First-principles data

crystal & space group & method & volume per atom [Å^3/atom] & experimental value \\
\hline
MgZnO$_{2}$ (magnesium zinc oxide) & Cm & DFT (LDA) & 11.5 & - \\
RuPdGe2 & Pmn21 & DFT (r2SCAN) & 15.3 & - \\
alpha-cristobalite SiO2 & P41212 & DFT-PBE & 15.4 & volume 14.27 Å³/atom (diffraction) \\
Al2InGa3Sb6 & P31m & DFT-PBEsol & 29.7 & - \\
MgZn2CdO4 & Pm & SCAN & 13.4 & - \\
CuAu-ordered InGaSb2 & P-4m2 & PET-OMat-S (machine-learned potential) & 33.2 & - \\
CuBiOTe & P4/nmm & DFT-PBE & 20.3 & - \\
CsKNa$_{8}$Ba$_{2}$ intermetallic & P3m1 & PET-MAD-S 1.6 (machine-learned potential) & 49.5 & - \\
In$_{2}$GaAlN$_{4}$ (indium gallium aluminum nitride) & Cm & PET-OMAD-S (machine-learned potential) & 13.2 & - \\
Y2Pt2BiSb & R3m & PET-OMat-S (machine-learned potential) & 24.8 & - \\
Ba$_{2}$Pd$_{4}$P$_{2}$SbAs & I4mm & MACE-MPA-0 (machine-learned potential) & 22.7 & - \\
TaHgS$_{2}$ (tantalum mercury sulfide) & R$\bar{3}$m & PET-MAD-S 1.6 (machine-learned potential) & 22.7 & - \\